{"formula": "C1 O2 Sn2", "case": "two-dimensional (2D) nanosheet, +6% biaxial strain in its plane", "xc": "PBEsol", "remark": "without LO-TO splitting", "highest phonon wavenumber at q = 0 (without LO–TO splitting) [cm^-1]": 634}
{"formula": "CaF2-type cobalt disilicide", "xc": "r2SCAN", "remark": "without LO-TO splitting", "highest phonon wavenumber at q = 0 (without LO–TO splitting) [cm^-1]": 348}
{"formula": "monoclinic magnesium titanate", "sg": "C2/m", "case": "+3% biaxial strain in the (001) plane", "xc": "PBEsol", "remark": "without LO-TO splitting", "highest phonon wavenumber at q = 0 (without LO–TO splitting) [cm^-1]": 799, "observed": "unstrained MgTiO3 (R-3): highest zone-centre phonon 714 cm⁻¹ (powder, 293 K, Raman spectroscopy)"}
{"formula": "trigonal ordered CdSe0.5Te0.5", "sg": "P3m1", "case": "+3% biaxial strain in the (0001) plane", "xc": "bond-order (force field)", "remark": "without LO-TO splitting", "highest phonon wavenumber at q = 0 (without LO–TO splitting) [cm^-1]": 206}
{"formula": "zinc-blende Sn0.5Si0.5", "case": "-3% biaxial strain in the (111) plane", "xc": "PET-MAD-S 1.6+D3(BJ) (machine-learned potential)", "remark": "without LO-TO splitting", "highest phonon wavenumber at q = 0 (without LO–TO splitting) [cm^-1]": 362}
{"formula": "rhombohedral ordered Cd0.5Zn0.5O", "sg": "R3m", "case": "+0.5% biaxial strain in the (11-20) plane", "xc": "SevenNet-l3i5+D3(BJ) (machine-learned potential)", "remark": "without LO-TO splitting", "highest phonon wavenumber at q = 0 (without LO–TO splitting) [cm^-1]": 535}
{"formula": "orthorhombic Cd3 Pb1 Te4", "sg": "Amm2", "xc": "PBEsol", "remark": "without LO-TO splitting", "highest phonon wavenumber at q = 0 (without LO–TO splitting) [cm^-1]": 143}
{"formula": "alpha-Ta2C", "sg": "P-3m1", "xc": "r2SCAN", "remark": "without LO-TO splitting", "highest phonon wavenumber at q = 0 (without LO–TO splitting) [cm^-1]": 652}
{"formula": "trigonal S2 Se1 Zn3", "sg": "P3m1", "case": "at 1.5 GPa", "xc": "SevenNet-0 (machine-learned potential)", "remark": "without LO-TO splitting", "highest phonon wavenumber at q = 0 (without LO–TO splitting) [cm^-1]": 296}
{"formula": "trigonal palladium ditelluride", "sg": "P-3m1", "case": "-2% biaxial strain in the (0001) plane", "xc": "PET-OMAD-S (machine-learned potential)", "remark": "without LO-TO splitting", "highest phonon wavenumber at q = 0 (without LO–TO splitting) [cm^-1]": 183}
{"formula": "monoclinic H4 Mg1 O4 Zn1", "sg": "P2/m", "case": "-2.4% biaxial strain in the (100) plane", "xc": "PBE+D3(BJ)", "remark": "without LO-TO splitting", "highest phonon wavenumber at q = 0 (without LO–TO splitting) [cm^-1]": 3733}
{"formula": "orthorhombic ordered Ge0.5Sn0.5O2", "sg": "Cmmm", "case": "-3% uniaxial strain along [010]", "xc": "SevenNet-l3i5 (machine-learned potential)", "remark": "without LO-TO splitting", "highest phonon wavenumber at q = 0 (without LO–TO splitting) [cm^-1]": 796}
{"formula": "hexagonal Rh1 Ru9", "sg": "P-6m2", "xc": "PET-OMat-S (machine-learned potential)", "remark": "without LO-TO splitting", "highest phonon wavenumber at q = 0 (without LO–TO splitting) [cm^-1]": 253}
{"formula": "tetragonal zinc oxide", "sg": "P42/mnm", "xc": "PBE", "remark": "without LO-TO splitting", "highest phonon wavenumber at q = 0 (without LO–TO splitting) [cm^-1]": 550, "observed": "ZnO (P63mc): highest zone-centre phonon 551.7 cm⁻¹ (single crystal, 10 K, inelastic neutron scattering)"}
{"formula": "orthorhombic Ca2 O1 Sb2 Sr2", "sg": "Imm2", "xc": "r2SCAN", "remark": "without LO-TO splitting", "highest phonon wavenumber at q = 0 (without LO–TO splitting) [cm^-1]": 353}
{"formula": "B1 aluminum nitride", "xc": "LDA", "remark": "without LO-TO splitting", "highest phonon wavenumber at q = 0 (without LO–TO splitting) [cm^-1]": 482, "observed": "AlN (F-43m): highest zone-centre phonon 646 cm⁻¹ (film, infrared spectroscopic ellipsometry)"}
{"formula": "tetragonal indium", "sg": "I41/amd", "xc": "PBE", "remark": "without LO-TO splitting", "highest phonon wavenumber at q = 0 (without LO–TO splitting) [cm^-1]": 105}
{"formula": "cubic Ag1 Li1 Mg1 Sn1", "sg": "F-43m", "xc": "PBEsol", "remark": "without LO-TO splitting", "highest phonon wavenumber at q = 0 (without LO–TO splitting) [cm^-1]": 305}
{"formula": "monoclinic Al2 Ga1 N4 Sc1", "sg": "Pm", "xc": "r2SCAN", "remark": "without LO-TO splitting", "highest phonon wavenumber at q = 0 (without LO–TO splitting) [cm^-1]": 734}
{"formula": "trigonal Ge6 Pb2 Si3 Sn1", "sg": "P31m", "case": "-1.6% biaxial strain in the (0001) plane", "xc": "PBEsol", "remark": "without LO-TO splitting", "highest phonon wavenumber at q = 0 (without LO–TO splitting) [cm^-1]": 354}
{"formula": "BaBiS2F", "sg": "P4/nmm", "xc": "PBEsol+D3(BJ)", "remark": "without LO-TO splitting", "highest phonon wavenumber at q = 0 (without LO–TO splitting) [cm^-1]": 370}
{"formula": "orthorhombic ordered Ge0.5Si0.5O2", "sg": "Cmmm", "case": "+0.8% biaxial strain in the (001) plane", "xc": "rigid-ion Morse (force field)", "remark": "without LO-TO splitting", "highest phonon wavenumber at q = 0 (without LO–TO splitting) [cm^-1]": 990}
{"formula": "tetragonal O6 Sn1 Sr2 Zr1", "sg": "P4mm", "xc": "SevenNet-0 (machine-learned potential)", "remark": "without LO-TO splitting", "highest phonon wavenumber at q = 0 (without LO–TO splitting) [cm^-1]": 738}
{"formula": "Ge3Si", "sg": "P3m1", "xc": "GFN1-xTB (tight binding)", "remark": "without LO-TO splitting", "highest phonon wavenumber at q = 0 (without LO–TO splitting) [cm^-1]": 324}
{"formula": "orthorhombic ordered Sn0.125Si0.875", "sg": "Amm2", "case": "-1% biaxial strain in the (001) plane", "xc": "PBEsol", "remark": "doubtful: differences from other cells or methods may come from unequal k-meshes, smearings or other settings; without LO-TO splitting", "highest phonon wavenumber at q = 0 (without LO–TO splitting) [cm^-1]": 492}
{"formula": "3C-germanium carbide", "xc": "PET-OMAD-S (machine-learned potential)", "remark": "without LO-TO splitting", "highest phonon wavenumber at q = 0 (without LO–TO splitting) [cm^-1]": 656}
{"formula": "wurtzite cadmium selenide", "case": "+3% uniaxial strain along [0001], other dimensions held", "xc": "MACE-MPA-0 (machine-learned potential)", "remark": "without LO-TO splitting", "highest phonon wavenumber at q = 0 (without LO–TO splitting) [cm^-1]": 155}
{"formula": "rock-salt tantalum carbide", "sg": "Fm-3m", "xc": "PBE", "remark": "without LO-TO splitting", "highest phonon wavenumber at q = 0 (without LO–TO splitting) [cm^-1]": 539}
{"formula": "RuSi2", "sg": "Fm-3m", "xc": "optB88-vdW", "remark": "without LO-TO splitting", "highest phonon wavenumber at q = 0 (without LO–TO splitting) [cm^-1]": 242}
{"formula": "platinum diselenide", "case": "two-dimensional (2D) nanosheet", "xc": "PBEsol", "remark": "without LO-TO splitting", "highest phonon wavenumber at q = 0 (without LO–TO splitting) [cm^-1]": 231}
{"formula": "tetragonal lead titanate", "sg": "P4mm", "case": "+2.4% biaxial strain in the (100) plane", "xc": "PBE", "remark": "without LO-TO splitting", "highest phonon wavenumber at q = 0 (without LO–TO splitting) [cm^-1]": 764, "observed": "unstrained PbTiO3 (tetragonal perovskite, P4mm): highest zone-centre phonon 626.8 cm⁻¹ (ceramic, 300 K, unpolarised Raman)"}
{"formula": "tetragonal O5 V1 W1", "sg": "I4mm", "xc": "PET-MAD-S 1.6 (machine-learned potential)", "remark": "without LO-TO splitting", "highest phonon wavenumber at q = 0 (without LO–TO splitting) [cm^-1]": 980}